Computed values

MgPtO<sub>3</sub> in R-3, #148 / AFQMC on cohesion (against r²SCAN) / ΔE<sub>coh</sub> (AFQMC − DFT) -0.06 eV per atom
LiMnO<sub>4</sub>·3H<sub>2</sub>O in P6<sub>3</sub>mc, #186 / r2SCAN meta-GGA / enthalpy of formation -1.2 eV per atom
Sb<sub>2</sub>TeSe<sub>2</sub> in C2/m, #12 / r2SCAN meta-GGA / cell volume per atom 31 Å³ per atom; vs observed: Sb2TeSe2 (R3m): volume 28.79 Å³/atom (diffraction)
Sr<sub>3</sub>Fe<sub>2</sub>O<sub>7</sub> in Cmcm, #63 / r2SCAN meta-GGA / enthalpy of formation -2.4 eV per atom
MgSnO<sub>3</sub>(11-20) surface in R3c, #161 / r2SCAN meta-GGA / valence band maximum below the vacuum level 7.0 eV
Ba<sub>2</sub>SrTeO<sub>6</sub> in R-3, #148 / HSE06 hybrid DFT / calculated minimum direct band gap 5.41 eV
Sc2Fe3Al in P63/mmc, (11-23) surface / r2SCAN meta-GGA / E<sub>surf</sub> 1.9 J/m2
Pb2Ti3O8 in C2/m / r²SCAN+rVV10 / volumetric mass density 6.43 g/cm³ / energy relative to the most stable decomposition products 39 meV atom⁻¹ / cohesive energy per atom 6.09 eV per atom
defect chalcopyrite CdGa<sub>2</sub>Te<sub>4</sub> / r²SCAN+rVV10 / magnetic moment per atom 0.0 μB per atom
Sr2NdMn3O9 in C2/c / r2SCAN meta-GGA / cell volume per atom 11 Å³ per atom
cubic spinel Zn<sub>2</sub>GeO<sub>4</sub>(100) surface / r2SCAN meta-GGA / valence band maximum below the vacuum level 7.6 eV
Ba<sub>3</sub>PbCl<sub>4</sub>F<sub>4</sub> in P4mm, #99 / G0W0 from HSE06 / minimum direct energy gap E<sub>g</sub> from HSE06-based G₀W₀ 7.14 eV / excess of the smallest direct quasiparticle bandgap over the fundamental one in one-shot GW from HSE06 0.03 eV
CaMn<sub>2</sub>As<sub>2</sub> in P-3m1, #164 / r2SCAN meta-GGA / max. atomic moment 4.05 Bohr magnetons / magnetization 0.00 T / energy gain of the FM state over the most stable alternative spin configuration -328.9 meV per magnetic atom
SrMn<sub>2</sub>F<sub>6</sub> in Pbcn, #60 / r²SCAN+U / enthalpy of formation -3.4 eV per atom
Rh<sub>2</sub>Zn<sub>5</sub> in R-3m, #166 / r2SCAN meta-GGA / cell volume per atom 14 Å³ per atom
Mg<sub>4</sub>Pd<sub>3</sub> in R-3, #148 / the RPA on formation and cohesion (on r²SCAN's orbitals) / E<sub>coh</sub> (RPA) 2.94 eV per atom / ΔE<sub>f</sub>^RPA -0.62 eV per atom
Sn2SeS in P21/m / r²SCAN+rVV10 / G-modulus 21 GPa / Young's modulus 51 GPa
MgCrO<sub>4</sub>(011) surface in Cmcm, #63, nonmagnetic calculation / r2SCAN meta-GGA / valence band maximum below the vacuum level 7.8 eV
Chevrel-phase NaMo<sub>6</sub>Se<sub>8</sub> / DFT (PBEsol) / cell volume per atom 20 Å³ per atom; vs observed: volume 20.66 Å³/atom (300 K, diffraction)
CeCrB<sub>4</sub> in Pbam, #55 / r²SCAN+DMFT at 600 K with a fixed double counting and no 4f levels on trivalent Ce, paramagnetic / DMFT gap in the paramagnetic phase 0.0 eV / DMFT instantaneous local magnetic moment 1.98 Bohr magnetons / long-time local moment from DMFT 0.40 Bohr magnetons; vs observed: band gap 0 eV (metallic, no gap)
alpha-BaZn<sub>2</sub>As<sub>2</sub> in Pnma, #62 / DD-r²SCANH with spin-orbit coupling / calculated E<sub>g</sub> 0.8 eV; vs observed: BaZn2As2 (tetragonal ThCr2Si2-type (beta), I4/mmm): band gap 0.23 eV (ceramic, four-probe dc conductivity)
CON6 in Pnma, (111) surface / r²SCAN+rVV10 / E<sub>surf</sub> 0.1 J/m2
Ag<sub>3</sub>P<sub>11</sub>(010) surface in Cm, #8 / r2SCAN meta-GGA / valence band maximum below the vacuum level 5.2 eV
La<sub>3</sub>ScO<sub>6</sub> in Ia-3, #206 / r2SCAN meta-GGA / bulk modulus B<sub>0</sub> 124 GPa
Cs<sub>2</sub>As<sub>3</sub> in Fmmm, #69 / the RPA on a reaction (on r²SCAN's orbitals) / ΔE for As(s) release (RPA) 0.40 eV per As atom
CaTi<sub>2</sub>SnO<sub>6</sub> in Pmc2<sub>1</sub>, #26 / G0W0 with the Bethe-Salpeter equation (from r²SCAN) / lowest direct exciton energy (G0W0+BSE) 2.95 eV / calculated exciton binding energy included in the optical gap 0.32 eV
Rb<sub>2</sub>NaScF<sub>6</sub> in Fm-3m, #225 / r2SCAN meta-GGA / volumetric mass density 3.72 g/cm³ / energy relative to the most stable decomposition products -43 meV atom⁻¹ / cohesive energy per atom 4.78 eV per atom
NiRhAl<sub>2</sub> in Fm-3m, #225 / r2SCAN meta-GGA / G-modulus 40 GPa / Young's modulus 113 GPa
NaAgCdSe<sub>2</sub> in P3m1, #156 / AFQMC on cohesion (with the RPA's size correction) / AFQMC cohesive energy 2.74 eV per atom / ratio of the correlation contribution to the total cohesive energy 42 %
Ca<sub>3</sub>MgSi<sub>2</sub>O<sub>8</sub> in P2<sub>1</sub>/c, #14 / r2SCAN meta-GGA / cell volume per atom 12 Å³ per atom; vs observed: volume 11.68 Å³/atom (diffraction)
Pd<sub>5</sub>P(110) surface in C2/m, #12 / r2SCAN meta-GGA / workfunction 4.9 eV
Sc<sub>2</sub>NbNi<sub>9</sub>(10-11) surface in P6<sub>3</sub>/mmc, #194, nonmagnetic calculation / r2SCAN meta-GGA / E<sub>surf</sub> 2.4 J/m2